{"compound": "Ag3Li", "space_group": "Pm-3m, No. 221", "method": "GGA-PBEsol", "volume [Å^3/atom]": 16}
{"compound": "InN3Sc2", "space_group": "P-3m1, No. 164", "system": "+1% [0001] uniaxial strain", "method": "r²SCAN", "volume [Å^3/atom]": 12}
{"compound": "Cu2V3", "space_group": "I4/mmm, No. 139", "system": "pressure: 9 GPa", "method": "HSE", "remark": "without LO-TO splitting", "highest-frequency Γ mode without LO–TO splitting [cm-1]": 342}
{"compound": "K3OBr", "space_group": "Pm-3m", "method": "GGA-PBEsol", "volume [Å^3/atom]": 28}
{"compound": "PbS5Sr4", "space_group": "I4/mmm, No. 139", "method": "WC", "computed E_g^dir [eV]": 1.373}
{"compound": "RbPSe3", "space_group": "Immm", "method": "DFT-LDA", "remark": "doubtful", "electron effective mass [m_e]": 0.73}
{"compound": "Cu4SnTe4", "space_group": "I-42m", "method": "r2SCAN+SOC", "volume [Å^3/atom]": 25}
{"compound": "Zn4AsPN6", "space_group": "Cm", "system": "+2% biaxial strain in the (010) plane, other dimensions held", "method": "HSE", "computed E_g^dir [eV]": 3.611}
{"compound": "lanthanum oxyselenide", "space_group": "P-3m1, No. 164", "system": "pressure: 1 GPa", "method": "PET-OMat-S (machine-learned potential)", "κ_l,avg (300 K) [W m-1 K-1]": 8.268, "in-plane (⊥ c) lattice thermal conductivity at 300 K [W m-1 K-1]": 8.882, "κ_ph ∥ c at 300 K [W m-1 K-1]": 7.041, "mean phonon thermal conductivity κ_ph at 300 K, excluding phonon-isotope scattering [W m-1 K-1]": 8.410}
{"compound": "AlB2-type scandium diboride", "space_group": "P6/mmm, No. 191", "system": "under biaxial strain of -1.6% in the (0001) plane", "method": "r²SCAN", "computed energy band gap [eV]": 0.0, "observed": "unstrained ScB2 (P6/mmm): band gap 0 eV (a metal, no gap)"}
{"compound": "HgMgPbSnTe4", "space_group": "P2/m, No. 10", "method": "vdW-DF3-opt1", "volume [Å^3/atom]": 30}
{"compound": "AlO3Pb", "space_group": "P-31m, No. 162", "system": "+0.5% [11-20] uniaxial strain", "method": "HSE", "computed E_g^dir [eV]": 1.421, "E_strain [meV/atom]": 0.205, "uniaxial stress σ (positive in tension) [GPa]": 0.896}
{"compound": "AuMgSc2", "space_group": "Fm-3m, No. 225", "method": "HSE", "computed energy band gap [eV]": 0.0}
{"compound": "C3NbTiW", "space_group": "Amm2, No. 38", "method": "LAK", "volume [Å^3/atom]": 11}
{"compound": "germanium(IV) fluoride", "space_group": "I-43m, No. 217", "system": "pressure: 4 GPa", "method": "PBEsol+D3", "remark": "without LO-TO splitting", "highest-frequency Γ mode without LO–TO splitting [cm-1]": 771}
{"compound": "As4GeMg2Si", "space_group": "I-42m, No. 121", "method": "GGA-PBEsol", "remark": "without LO-TO splitting", "highest-frequency Γ mode without LO–TO splitting [cm-1]": 387}
{"compound": "BaSrGe2O6", "space_group": "Fm-3m", "method": "TPSS", "remark": "doubtful: it includes the strain energy of another functional's geometry", "formation energy per atom [eV/atom]": -2.2}
{"compound": "LaAu2Zn3", "space_group": "P6/mmm", "system": "on the lattice of LaRh2Zn3", "method": "rev-vdW-DF2", "electronic density of states near the Fermi level (within about 0.2 eV) [states/eV per atom]": 0.536}
{"compound": "Be2Se3TeZn2", "space_group": "Pm, No. 6", "system": "under biaxial strain of -2% in the (100) plane", "method": "r2SCAN+SOC", "volume [Å^3/atom]": 21}
{"compound": "RbK2CuSe2", "space_group": "I4/mmm", "method": "HSE06+BSE", "binding energy E_bind of the lowest momentum-direct exciton [eV]": 0.713}
{"compound": "CdZn3S3Te", "space_group": "P3m1", "method": "HSE", "computed energy band gap [eV]": 1.1}
{"compound": "BaAu2InSn", "space_group": "I-4m2", "method": "optB86b-vdW", "computed energy band gap [eV]": 0.0}
{"compound": "CaGeO8P2", "space_group": "C2/m, No. 12", "system": "at the lattice parameters of SrGeP2O8", "method": "B1WC", "computed energy band gap [eV]": 5.8}
{"compound": "Ba2BiO6Sb", "space_group": "C2/m, No. 12", "system": "+1% [100] uniaxial strain", "method": "rVV10", "volume [Å^3/atom]": 16, "observed": "unstrained Ba2BiO6Sb (C2/m): volume 15.54 Å³/atom (diffraction)"}
{"compound": "NSc3Zn", "space_group": "Pm-3m, No. 221", "method": "GGA-PBEsol", "VRH shear modulus G [GPa]": 81.92, "modulus of elasticity (Hill average) [GPa]": 198.1, "second-order elastic constant C11 [GPa]": 221.1, "second-order elastic constant C12 [GPa]": 59.64, "second-order elastic constant C44 [GPa]": 82.73, "ν_VRH": 0.209}
{"compound": "ordered BaS0.25Se0.75", "space_group": "R-3m, No. 166", "method": "HSE", "electron effective mass [m_e]": 0.41}
{"compound": "HfZrO4", "space_group": "Pmmn", "method": "GGA-PBEsol", "remark": "without LO-TO splitting", "highest-frequency Γ mode without LO–TO splitting [cm-1]": 656}
{"compound": "GaSi2HS", "space_group": "P3m1", "method": "r2SCAN+rVV10", "computed energy band gap [eV]": 1.4}
{"compound": "lithium orthoniobate", "space_group": "I4/mmm, No. 139", "system": "under biaxial strain of +0.75% in the (110) plane", "method": "DFT-LDA", "volume [Å^3/atom]": 9, "observed": "unstrained Li3NbO4 (C2/m): volume 9.39 Å³/atom (20 K, diffraction)"}
{"compound": "Rh3Ru", "space_group": "P4/mmm, No. 123", "method": "PET-OMat-S (machine-learned potential)", "bulk elastic modulus [GPa]": 259}
{"compound": "N2OSnTi4", "space_group": "P-6m2, No. 187", "method": "HSE12s", "electronic density of states near the Fermi level (within about 0.2 eV) [states/eV per atom]": 0.441}
{"compound": "AlSb3Ti2", "space_group": "P-4m2, No. 115", "method": "HSE", "electronic density of states near the Fermi level (within about 0.2 eV) [states/eV per atom]": 0.359}